Task: estimate the r²SCAN result for FeAuF6 in R-3 (-0.8% biaxial strain in the (10-10) plane).
Answer: magnetization M 0.38 Bohr magnetons per atom

Task: estimate the HSEsol result for LuGeBi in Cmcm (on the lattice of YGeBi).
Answer: computed energy band gap 0.00 eV

Q: What does evGW0@r²SCAN give for zinc-blende BeSe in F-43m (-2.4% biaxial strain in the (111) plane)?
A: The computed direct band gap is 5.992 eV.
In experiments on unstrained BeSe (zincblende, F-43m), the smallest direct gap is 5.5 eV (direct gap at zone centre).

Task: estimate the PET-MAD-S 1.6 (machine-learned potential) result for Pb2SnSSe2 in P-3m1 (-2% biaxial strain in the (10-10) plane) (remark: without LO-TO splitting).
Answer: highest phonon wavenumber at q = 0 (without LO–TO splitting) 200 1/cm

Task: estimate the PBEsol+DMFT result for VZrCN in P4/nmm.
Answer: maximum long-time d-shell magnetic moment in the paramagnetic phase 0.243 Bohr magnetons, largest instantaneous d-shell moment m_inst 1.781 Bohr magnetons and mass enhancement factor 1.254

Q: What does G0W0+BSE give for K2NaLiSe2 in P-4m2?
A: The n_BSE(589 nm) is 2.093.

Task: estimate the rigid-ion Morse (force field) result for LiNbO3-type magnesium metatitanate in R3c.
Answer: mean atomic volume 10.3 Å3/atom
When MgTiO3 (R-3) is measured, the volume is 10.26 Å³/atom (diffraction).

Task: estimate the r²SCAN+rVV10 result for Bi4Te4SeS in P2/m.
Answer: mean atomic volume 32.4 Å3/atom

Q: What does r²SCAN give for AcHgO6I in P312 (+3% biaxial strain in the (10-10) plane, other dimensions held) (remark: without LO-TO splitting)?
A: The highest phonon wavenumber at q = 0 (without LO–TO splitting) is 673 1/cm.

Q: What does MS1 give for AuGaTe2 in I-42d?
A: The mean atomic volume is 29.5 Å3/atom.

Q: What does PBEsol give for HfO2 in Pa-3 (remark: without LO-TO splitting)?
A: The highest phonon wavenumber at q = 0 (without LO–TO splitting) is 686 1/cm.
In experiments on HfO2 (monoclinic, P21/c), the highest zone-centre phonon is 774 cm⁻¹ (highest Raman-active mode, Raman spectroscopy).

Q: What does r²SCAN+SOC give for HgMg3Te2Se2 in Amm2 (remark: doubtful: it includes the strain energy of another functional's geometry)?
A: The formation enthalpy is -0.98 eV/atom.

Q: What does PBEsol give for BaZnGaSi2 in I-4m2?
A: The formation enthalpy is -0.34 eV/atom.

Task: estimate the r²SCAN result for niggliite (PtSn).
Answer: electron-phonon resistivity at 300 K 7.6 μΩ·cm

Q: What does PET-MAD-S 1.6 (machine-learned potential) give for WC-type molybdenum monophosphide (+2.4% uniaxial strain along [1-100])?
A: The min. optical phonon freq. at Γ (imag. as negative) is 338.4 1/cm.

Q: What does PBEsol+SOC give for Hf3V2In in Cmmm?
A: The density of states within about 0.2 eV of the Fermi energy is 1.072 states/eV per atom, the maximum site-projected spin moment is 1.680 Bohr magnetons and the maximum absolute local orbital moment is 0.126 Bohr magnetons.

Q: What does r²SCAN+SOC give for Sr2Ru4Ge2AsP in Amm2?
A: The formation enthalpy is -0.74 eV/atom.

Q: What does r²SCAN give for Ag2MnPbTe4 in I-42m (on the lattice of Ag2HgPbTe4)?
A: The mean distance to the closest neighbouring atom is 2.779 Å and the average nearest-neighbor distance at the 4-coordinate Mn site is 2.726 Å.

Q: What does PET-OMAD-S (machine-learned potential) give for Sc2SSe2 in Immm?
A: The modulus of rigidity (Hill average) is 34.90 GPa, the polycrystalline Young's modulus (Hill) is 85.67 GPa, the isotropic Poisson ratio (VRH) is 0.227, the aggregate compressional wave velocity V_P is 4.860 km s⁻¹, the transverse sound velocity v_t of the polycrystalline aggregate is 2.888 km s⁻¹ and the Debye temperature (elastic) is 338.7 K.

Q: What does HSE06 give for Re2FeSn3 in Cmmm?
A: The magnetization M is 0.62 Bohr magnetons per atom.

Task: estimate the r²SCAN+D3(BJ) result for LiAgTeBr6 in R3.
Answer: formation enthalpy -0.90 eV/atom

Q: What does PET-OMAD-S (machine-learned potential) give for Sn2GeSi in R3m (-1.5% biaxial strain in the (0001) plane)?
A: The E_strained − E_unstrained is 4.416 meV atom⁻¹ and the average in-plane stress (σ_xx + σ_yy)/2 (tensile > 0) is -1.728 GPa.

Q: What does PET-MAD-S 1.6 (machine-learned potential) give for Ag5H3F2 in C2/m?
A: The formation enthalpy is -0.35 eV/atom.

Task: estimate the r²SCAN+rVV10 result for Ti2ZnN in P63/mmc (-2.4% uniaxial strain along [1-100]).
Answer: density of states within about 0.2 eV of the Fermi energy 0.543 states/eV per atom, E_strained − E_unstrained 6.993 meV atom⁻¹ and σ (uniaxial, tension positive) -6.907 GPa